CuCdSn2O6 in R3
functional: DFT-PBE
net spin moment: 0.10 Bohr magnetons per atom

spinel cadmium selenochromite, +1% [111] uniaxial strain
functional: DFT-r2SCAN
net spin moment: 0.86 Bohr magnetons per atom
expt.: unstrained CdCr2Se4 (spinel, Fd-3m): saturation moment per atom 0.803 μB

VNbSe4 in P-6m2, +1.6% biaxial strain parallel to (0001)
functional: PBE+D3(BJ)
net spin moment: 0.18 Bohr magnetons per atom

Ba2OsInO6 in Fm-3m
functional: DFT-r2SCAN
remark: not the ground state
net spin moment: 0.30 Bohr magnetons per atom

GdCo9As2 in I41/amd
functional: PBE+U
net spin moment: 0.19 Bohr magnetons per atom

Li4Co3OF8 in Cm
functional: WC
net spin moment: 0.56 Bohr magnetons per atom

nickel, +1.5% (001) biaxial strain, out-of-plane dimension fixed
functional: WC
net spin moment: 0.66 Bohr magnetons per atom
expt.: unstrained Ni (Fm-3m): saturation moment per atom 0.62 μB (experimental value quoted from the CRC Handbook)

Fe3Co in R-3m, under uniaxial strain of +1% in the [11-20] direction, other dimensions fixed
functional: DFT-PBE
remark: doubtful
net spin moment: 1.43 Bohr magnetons per atom
expt.: unstrained Fe0.75Co0.25 (alloy, Im-3m): saturation moment per atom 2.45 μB (magnetization)

gamma-dinickel orthosilicate, +2.4% biaxial strain parallel to (111)
functional: DFT-PBEsol
net spin moment: 0.57 Bohr magnetons per atom

RbMnTe2 in I-4m2, -1.5% biaxial strain parallel to (001)
functional: DFT-PBEsol
net spin moment: 1.00 Bohr magnetons per atom

Lu5Fe2B7 in Cmmm
functional: DFT-PBE
net spin moment: 0.00 Bohr magnetons per atom

SrPbNd4O8 in Amm2, +3% (010) biaxial strain, out-of-plane dimension fixed
functional: DFT-HSE06
net spin moment: 0.86 Bohr magnetons per atom

SrMnBi2 in P4/nmm
functional: DFT-HSE06
net spin moment: 0.00 Bohr magnetons per atom

NbCrFe in Cm
functional: DFT-PBE
net spin moment: 0.00 Bohr magnetons per atom

Sc2Co3Si in P6_3/mmc
functional: DFT-PBE
net spin moment: 0.00 Bohr magnetons per atom

FeCoPdAu in Pmmm
functional: DFT-PBEsol
net spin moment: 1.28 Bohr magnetons per atom

MgP2TiS6 in C2, on the lattice of MgP2TiSe6
functional: PBE+D3(BJ)
net spin moment: 0.20 Bohr magnetons per atom

ordered CoSi0.5Ge0.5 in P4/mmm, +2% [110] uniaxial strain
functional: DFT-r2SCAN
net spin moment: 0.47 Bohr magnetons per atom

V3S4Se2 in P-3m1, +0.5% uniaxial strain along [11-20]
functional: PBE+D2
remark: doubtful
net spin moment: 0.01 Bohr magnetons per atom

Be12Cr in I4/mmm
functional: DFT-PBE
net spin moment: 0.12 Bohr magnetons per atom
expt.: saturation moment per atom 0.023 μB (Mn12Th type)

Fe2Pt3Ni3 in P4mm
functional: revTPSS
net spin moment: 1.17 Bohr magnetons per atom

Hf6Co7Al16 in Fm-3m
functional: DFT-PBE
net spin moment: 0.00 Bohr magnetons per atom

silver chromium disulfide in C2/m, +1.2% biaxial strain parallel to (001)
functional: DFT-PBEsol
net spin moment: 0.00 Bohr magnetons per atom

MnFe3 in C2/m, under uniaxial strain of +4.5% in the [001] direction, other dimensions fixed
functional: RPBE
net spin moment: 0.00 Bohr magnetons per atom

Co2RuCu in P-6m2
functional: DFT-PBE
net spin moment: 0.65 Bohr magnetons per atom

AgIr3Ni2 in P3m1, lattice parameters set to RuIr3Ni2 values
functional: DFT-r2SCAN
net spin moment: 0.31 Bohr magnetons per atom

PtCo in R-3m, lattice parameters set to RuCo values
functional: DFT-PBE
net spin moment: 0.00 Bohr magnetons per atom
expt.: unstrained PtCo (tetragonal, P4/mmm): saturation moment per atom 1.18 μB

FeCo in P-6m2, on the lattice of FePd
functional: revTPSS
net spin moment: 2.34 Bohr magnetons per atom
expt.: unstrained Fe0.5Co0.5 (Pm-3m): saturation moment per atom 2.42 μB (magnetization)

iron monosulfide in R-3m
functional: DFT (LDA)
net spin moment: 0.00 Bohr magnetons per atom

MgMnOSe in Pm, -1% biaxial strain parallel to (010)
functional: DFT-PBE
net spin moment: 0.00 Bohr magnetons per atom

PdNi2 in P-3m1, under uniaxial strain of +2% in the [0001] direction, other dimensions fixed
functional: DFT-PBEsol
remark: doubtful: the run may have ended in a false, metastable or unconverged electronic or spin state
net spin moment: 0.00 Bohr magnetons per atom

LaRu3Pb2 in P6/mmm, external pressure of 1.5 GPa
functional: DFT-PBEsol
net spin moment: 0.10 Bohr magnetons per atom